Simulation summary

| Formula | Symmetry | Theory | Volume [Å³/atom] | measured |
|---|---|---|---|---|
| TaNb5 | Cmmm | r2SCAN | 18.0 | - |
| InAlSb2 | I-42d | r²SCAN+rVV10 | 31.7 | - |
| rhombohedral Bi2SeS2 | R-3m | rev-vdW-DF2 | 27.2 | - |
| monoclinic Hf3ZrN | C2/m | r2SCAN | 18.8 | - |
| rock-salt TiC | - | OFR2 | 10.1 | volume 10.13 Å³/atom (diffraction) |
| PtVO4 | I41md | r²SCAN+U | 10.4 | - |
| Sc4Ag2O | I4/mmm | r2SCAN | 18.8 | - |
| inverse spinel Zn2SnO4 | Imma | r2SCAN | 11.6 | - |
| Zn5TeSe4 | I-4m2 | r²SCAN+rVV10 | 23.6 | - |
| hexagonal ZrTa2B6 | P6/mmm | r2SCAN | 9.5 | - |
| hexagonal LuPdGe | P-62m | r2SCAN | 18.3 | - |
| trigonal NaCe(SO4)2·H2O | P3_2 | r²SCAN+U | 12.2 | - |
| Sc2TiN3 | I4/mmm | r2SCAN | 10.7 | - |
| orthorhombic ThSi | Pnma | PBEsol | 23.5 | volume 24.08 Å³/atom (diffraction) |
| Tb4AlTe3 | P2/c | r²SCAN+rVV10 | 29.0 | - |
| orthorhombic ZnGeAsP | I2_12_12_1 | r²SCAN+rVV10 | 20.9 | - |